Compound; Symmetry; System; Functional; Remark; Result; experimental value
ZrTi2Te6; P-31m; -; r2SCAN+rVV10; -; formation energy per atom -0.9 eV atom⁻¹; -
SnMg₄Se₂Te₃; No. 160; -2% equibiaxial strain in (0001); r2SCAN+rVV10; -; calculated smallest valence-to-conduction band gap at the same k-point 1.687 eV; -
ZnHgCd₂Te₄; No. 25; -; r2SCAN+rVV10; -; volume per atom 33 Å³ per atom; -
CoCdS₂; No. 115; -; HSE06 hybrid DFT; not the ground state; "directionally averaged hole effective mass (harmonic mean) 0.834 m₀; largest local spin magnetic moment μ_spin 2.672 μ_B"; -
D03 GaFe₃; -; -; HSE12; -; net magnetic moment μ 0.7 μB per atom; -
SnGeSi4; P3m1; +1.6% uniaxial strain along [0001]; GFN1-xTB (tight binding); -; "strain energy 2.347 meV per atom; uniaxial stress σ (positive in tension) 1.876 GPa"; -
NbTiSr₂O₆; No. 87; +3% [110] uniaxial strain, lateral dimensions fixed; HSE06 hybrid DFT; -; DOS near E_F (about ±0.2 eV) 0.197 states/eV per atom; -
CaLaNS; R3m; -; WC; -; calculated smallest valence-to-conduction band gap at the same k-point 1.877 eV; -
KCs₂At₃; No. 164; -; r2SCAN meta-GGA; -; volume per atom 58 Å³ per atom; -
Mg₂CaNP; No. 123; -; r2SCAN meta-GGA; -; volume per atom 17 Å³ per atom; -
AgAl₅Se₈; No. 216; -; PET-MAD-S 1.6 (machine-learned potential); -; "VRH shear modulus G 26.16 GPa; Hill-averaged Young's modulus 70.16 GPa; C11 90.19 GPa; C12 65.05 GPa; C44 42.53 GPa; highest phonon frequency at q = 0 for the cell used in the calculation 388.3 cm-1"; -
L10 IrTa; -; [100] axis strained uniaxially by +1.5%; PET-OMAD-S (machine-learned potential); -; volume per atom 16 Å³ per atom; unstrained IrTa (Pmma): volume = 15.47 Å³/atom (diffraction)